The (110) surface of AlN [F-43m] (7.7 Å film) was studied in MS2, where its ionization energy equals 5.5 eV. In experiments on AlN (P63mc), the ionisation energy is 9.5 eV (air-exposed epitaxial film, unchanged after sputter and anneal, synchrotron ARUPS).
Within r²SCAN+rVV10, a 2D form of ordered Ge$_{0.5}$Si$_{0.5}$P is found to have an ionization energy of 6.0 eV.
the ordered Ga$_{0.5}$Al$_{0.5}$Sb(11-20) surface [P3m1] (6.6 Å film) was studied in PBE, where its ionization energy equals 5.0 eV.
Within PBEsol, a neutral Te vacancy defect (next to 3 Ge and 3 Sb) in a sheet of GeSb$_{2}$SeTe$_{3}$ (28-atom cell) (remark: doubtful) is found to have an ionization energy of 5.1 eV.
A 2D form of Al$_{2}$Ga$_{4}$SSe$_{5}$ was studied in PBE (remark: doubtful), where its ionization energy equals 6.0 eV.
Within revPBE, the (110) surface of zinc-blende CdSe [F-43m] (4.4 Å film) is found to have an ionization energy of 5.7 eV. In the lab, CdSe (phase not stated) shows an ionisation energy of 6.62 eV (single crystal, (110) face, 1x1 surface).
A neutral Pb vacancy defect in a sheet of GePbS$_{3}$ (20-atom cell) was studied in HSE06 (remark: doubtful), where its ionization energy equals 6.9 eV.
Within LDA, a 2D form of Sb$_{2}$Se$_{3}$ (diantimony triselenide) [Pnma] (1 layer) is found to have an ionization energy of 5.3 eV. In experiments on Sb2Se3 (orthorhombic, Pbnm setting, Pnma), the ionisation energy is 5.13 eV ((100) face, XPS valence band edge and secondary electron cut-off).